Computed values

When Be35FeSe36 (P1) is calculated with HSE, the computed energy gap is 3.19 eV.
We ran HSE on Y2(CN2)3 (R-3c) and found that its computed energy gap is 5.23 eV.
We ran DD-r²SCANH on WSm2Ba3O9 (Immm, No. 71) (remark: 4f levels left out) and found that its computed energy gap is 3.84 eV.
We ran r²SCAN on Mg2BN2Br (C2/c, No. 15) and found that its computed energy gap is 3.98 eV.
When NdRb5O4 (Pbca, No. 61) is calculated with HSE (remark: 4f levels left out), the computed energy gap is 2.99 eV.
We ran r²SCAN+U on V2TiO4 (P-1, No. 2) and found that its computed energy gap is 0.66 eV.
We ran HSE on Mo3TiSc17O36 (P1, No. 1) and found that its computed energy gap is 1.66 eV.
We ran r²SCAN+rVV10 on KIn2Sb2 (C2/m) and found that its computed energy gap is 0.00 eV.
We ran HSE on In2SnTe (I-42d) and found that its computed energy gap is 0.23 eV.
We ran HSE on TbNaSe2 (I4_1/amd, No. 141) (remark: 4f levels left out) and found that its computed energy gap is 2.42 eV.
We ran r²SCAN on RuSn3Cu8Se4S8 (Cm, No. 8) and found that its computed energy gap is 0.00 eV.
In the lab, PbSnF4 (fluorite, Fm-3m) shows a band gap of 3.5 eV (quenched to room temperature). We ran rev-vdW-DF2 on α-lead tin fluoride (P4/nmm, No. 129) and found that its computed energy gap is 3.44 eV.
We ran r²SCAN on Pd6C (C2/c) and found that its computed energy gap is 0.00 eV.
Experimentally, CaB6 (Pm-3m) has a band gap of 1.15 eV (cubic hexaboride, single crystal, ARPES combined with RIXS and x-ray absorption). We ran GGA-PBEsol on CaB6 (calcium hexaboride) (Pm-3m, No. 221) and found that its computed energy gap is 0.00 eV.
When HfP2O6F2 (P-3m1) is calculated with HSE, the computed energy gap is 6.71 eV.
In the lab, ZnAg2SiS4 (Pc) shows an optical gap of 3.28 eV (at an unstated temperature, by diffuse reflectance spectroscopy). When ZnAg2SiS4 (Pc, No. 7) is calculated with DD-RSH-CAM with spin-orbit coupling, the computed energy gap is 3.56 eV.
Experimentally, BaMgF4 (Cmc21) has an optical gap of 9.5 eV (absorption onset from transmission and excitation spectra). We ran HSE on BaMgF4 (barium magnesium fluoride) (Cmcm, No. 63) and found that its computed energy gap is 9.44 eV.
When Ti2PbO6 (C2/m, No. 12) is calculated with HSE, the computed energy gap is 2.23 eV.
We ran HSE on ScInSe3 (Cmc21) and found that its computed energy gap is 2.03 eV.
When Rh3Mg (Imm2, No. 44) is calculated with r²SCAN, the computed energy gap is 0.00 eV.
We ran HSE on SnTm2Te (I4_1/amd, No. 141) (remark: 4f levels left out) and found that its computed energy gap is 0.00 eV.
When Ba(PF6)2 (P-4m2) is calculated with DD-r²SCANH with spin-orbit coupling, the computed energy gap is 14.81 eV.
We ran r²SCAN on K16Na16GeO3(TeO3)15 (P3) and found that its computed energy gap is 3.83 eV.
We ran HSE on TaLa4N5 (I4, No. 79) and found that its computed energy gap is 0.00 eV.